Compound, Symmetry, System, Theory, Remark, Result, measured
Ag2ZnSnS4, P2, -, r2SCAN, -, density of electronic states g(E) within roughly 0.4 eV on either side of the Fermi level 0.254 states/eV per atom; energy difference ΔE with respect to the P-42c ordered configuration 120.3 meV per atom, -
Hf4Zr2FeAs2, Amm2, "-3% uniaxial strain along [010], other dimensions held", PBEsol, -, density of electronic states g(E) within roughly 0.2 eV on either side of the Fermi level 0.894 states/eV per atom; strain-induced change in total energy 12.83 meV per atom; uniaxial tensile stress (negative in compression) -7.562 GPa, -
RhSn2, Cmce, "+2% biaxial strain in the (010) plane, other dimensions held", HSE12, -, density of electronic states g(E) within roughly 0.4 eV on either side of the Fermi level 0.278 states/eV per atom; strain-induced change in total energy 13.13 meV per atom; mean in-plane stress σ∥ (positive = tensile) 5.067 GPa, -
WTiSiC3, P3m1, -, RPA@PBEsol, doubtful: it includes the strain energy of another functional's geometry, formation energy 0.16 eV atom⁻¹, -
CaSiSeO6, P312, -, PBEsol, -, mean atomic volume 11.1 Å^3/atom, -
tetragonal Nb-Pt compound NbPt, "P4/nmm, no. 129", on the lattice of NbCu, r2SCAN, -, average nearest-neighbour interatomic distance 2.634 Å; average distance from the Pt site to its 14 nearest neighbors 2.883 Å, -
Li3SeH, Pm-3m, -0.5% biaxial strain in the (111) plane, SG4, -, mean atomic volume 11.7 Å^3/atom, -
cubic Zn6NPBi2, "Fm-3m, no. 225", -, r2SCAN, doubtful, density of electronic states g(E) within roughly 0.2 eV on either side of the Fermi level 0.346 states/eV per atom, -
rhombohedral Y-Ta-Co compound Y3TaCo8, "R3m, no. 160", -, r2SCAN, -, net magnetic moment μ 0.63 μ_B/atom, -
triclinic C4H12I4N2, "P-1, no. 2", -, rVV10, -, mean atomic volume 14.4 Å^3/atom, "volume = 14.74 Å³/atom (295 K, diffraction)"
tetragonal ordered W1.5Mo1.5Pt, "P-4m2, no. 115", -2.4% biaxial strain in the (001) plane, EAM (force field), -, mean atomic volume 16.7 Å^3/atom, -
Co2ScO6, P-31m, -, r2SCAN, -, formation energy -1.75 eV atom⁻¹, -
low cristobalite (silica), -, -, PBEsol, -, lowest zone-center optical phonon frequency (negative if imaginary) 45.43 1/cm; ε∞ (isotropic average) 2.253; long-wavelength refractive index n∞ averaged over polarisation directions 1.501; ne − no -0.004, "electronic permittivity = 2.202 (along c), refractive index = 1.487 (low-cristobalite, at 589 nm, 298 K, synthetic, mean index, white light, immersion), size of the birefringence = 0.003 (β-cristobalite (low), at 589 nm)"
Cu3Ni, P63/mmc, -, LDA, -, density of electronic states g(E) within roughly 0.2 eV on either side of the Fermi level 0.481 states/eV per atom, -
trigonal Ga2InTeSe2, "P3m1, no. 156", +2% biaxial strain in the (0001) plane, HSE06+D3, -, mean atomic volume 29.3 Å^3/atom, -
rhombohedral VScB2O6, "R-3, no. 148", -, HSE06, -, theoretical density 3.741 g cm⁻³; average nearest-neighbour interatomic distance 1.515 Å; lattice parameter a 4.682 Å; cell length c 14.97 Å; average distance from the V site to its 6 nearest neighbors 2.030 Å, -
orthorhombic Co-Pt-Pd-Ni compound Co3Pt2PdNi2, "Pmmm, no. 47", -1.2% uniaxial strain along [001], LDA, -, net magnetic moment μ 1.01 μ_B/atom, -
Ba2LuRuO6, Fm-3m, started as Fm-3m, r2SCAN, -, largest atomic spin magnetic moment 2.037 Bohr magnetons, "ordered moment = 2.06 μB (powder, for Ru, neutron diffraction)"
Sc3Ni, Cmcm, -4.5% biaxial strain in the (001) plane, r2SCAN, -, mean atomic volume 19.8 Å^3/atom, -
trigonal AgLaSeSO8, "P3m1, no. 156", +2.4% biaxial strain in the (0001) plane, HSE06+BSE, doubtful, Eb (lowest direct exciton) 1.633 eV; RI at 589 nm (incl. excitons) 1.734, -
orthorhombic Cr-W-Co compound Cr2WCo5, "Cmmm, no. 65", -, SOGGA, -, formation energy 0.06 eV atom⁻¹, -
trigonal ordered NaNbSe1.5S0.5, "P3m1, no. 156", -, HSE06, -, conduction-band effective mass 0.51 m0, -
CsClF, I4/mmm, -, SevenNet-0 (machine-learned potential), -, formation energy -1.83 eV atom⁻¹, -
tetragonal KLuTe4 (potassium lutetium telluride), "P4/nbm, no. 125", -, PET-OMat-S (machine-learned potential), -, formation energy -0.89 eV atom⁻¹, -